Li2BaMg2Si2 (space group R-3m) / PET-OMAD-S (machine-learned potential) / formation energy per atom: -0.32 eV/atom
Ba2MgO8V2 (space group #166) / hybrid DFT (HSE06) / formation energy per atom: -2.70 eV/atom
manganese disilicide (MnSi2) (space group #123) / DFT (PBEsol) / formation energy per atom: -0.43 eV/atom
Bi2SSe2 (space group #12) / HSE06+D3(BJ) / formation energy per atom: -0.39 eV/atom
AgBaCd2Si (space group #107) / r2SCAN+SOC / formation energy per atom: -0.30 eV/atom
Ga5HfZr2 (space group #107) / optB88-vdW (remark: doubtful: it includes the strain energy of another functional's geometry) / formation energy per atom: -0.43 eV/atom
K2Li2SnTe4 (space group Fmm2) / DFT (r2SCAN) / formation energy per atom: -0.95 eV/atom
S5SeTi3 (space group #8) / rev-vdW-DF2 (remark: doubtful: it includes the strain energy of another functional's geometry) / formation energy per atom: -1.46 eV/atom
Al3PtZr2 (space group #65) / hybrid DFT (HSE06) / formation energy per atom: -0.76 eV/atom
BeOsGe (space group I4mm) / DFT (PBEsol) / formation energy per atom: -0.23 eV/atom
STeTi (space group #12) / hybrid DFT (HSE06) (remark: doubtful: it includes the strain energy of another functional's geometry) / formation energy per atom: -1.14 eV/atom
Ga4V2Zn (space group #139) / DFT (r2SCAN) / formation energy per atom: -0.05 eV/atom
vanadium diarsenide (VAs2) (space group #181) / DFT (r2SCAN) / formation energy per atom: 0.02 eV/atom
Al2Ga2NP2Sb (space group #25) / hybrid DFT (HSE06) / formation energy per atom: -0.39 eV/atom
C3HfSi2 (space group #44) / hybrid DFT (HSE06) / formation energy per atom: -0.12 eV/atom
In3GaN4 (space group I-42m) / SOGGA11 / formation energy per atom: 0.16 eV/atom
BeHg2Te3 (space group Cmc21) / PET-OMat-S+D3(BJ) (machine-learned potential) / formation energy per atom: -0.16 eV/atom
RuCuAl (space group I4mm) / DFT-LDA / formation energy per atom: -0.16 eV/atom
AlAsGa2P4 (space group #38) / DFT-LDA (remark: doubtful: it includes the strain energy of another functional's geometry) / formation energy per atom: -0.17 eV/atom
Br2NNaRb4 (space group #166) / DFT (r2SCAN) / formation energy per atom: -0.68 eV/atom
Pd5PtSn2 (space group I4/mmm) / revTPSS (remark: doubtful: it includes the strain energy of another functional's geometry) / formation energy per atom: -0.59 eV/atom
AlGaPoSe4 (space group #82) / DFT (PBEsol) / formation energy per atom: -0.53 eV/atom
PbS3Se2Zn4 (space group #12) / PET-MAD-S 1.6 (machine-learned potential) / formation energy per atom: -0.62 eV/atom
MnP-type platinum monogermanide (space group #62) / hybrid DFT (HSE06) / formation energy per atom: -0.60 eV/atom; vs measured: formation enthalpy = -90.79 kJ/mol (direct synthesis calorimetry)
BaSnS3 (space group R-3c) / DFT (r2SCAN) / formation energy per atom: -1.24 eV/atom
Pd2RuSc3 (space group #123) / DFT (r2SCAN) / formation energy per atom: -0.88 eV/atom
GeNiSn (space group #216) / LAK / formation energy per atom: 0.03 eV/atom
Al7Ba2Sn (space group #115) / DFT (PBEsol) / formation energy per atom: -0.27 eV/atom
Cl3H3SSe2Zr3 (space group #8) / MACE-MPA-0+D3(BJ) (machine-learned potential) / formation energy per atom: -1.40 eV/atom
MgO6Zn5 (space group #157) / DFT (r2SCAN) / formation energy per atom: -1.84 eV/atom
As3Ga3NSb (space group #25) / rev-vdW-DF2 / formation energy per atom: 0.07 eV/atom
Co2NiTa2V (space group #12) / r2SCAN+rVV10 / formation energy per atom: -0.20 eV/atom